Calculated properties

* MoNi5 [Cmmm], P = 2 GPa: PET-OMAD-S (machine-learned potential) volume 11 A^3/atom
* SiSe2 [Ibam], P = 6 GPa: HSE06+D3 a 5.551 Å, b lattice parameter 8.563 Å, cell parameter along the c axis 5.666 Å, density ρ 4.588 g/cc, average nearest-neighbor distance ⟨dNN⟩ 2.252 Å, shortest bond length from Se to its first coordination sphere 2.252 Å; vs experiment: SiSe2 (Ibam): a = 5.998 Å (structure determination, on the paper's own axes); SiSe2 (Ibam) at ambient pressure: density = 3.65 g/cm³
* Ga7P5Sb2 [R3m]: HSE06 volume 23 A^3/atom
* W2IrRh [I4/mmm]: r²SCAN product of resistivity and electron mean free path in the ab plane 7.900 10⁻¹⁶ Ω m², ρλ product along [001] 9.710 10⁻¹⁶ Ω m²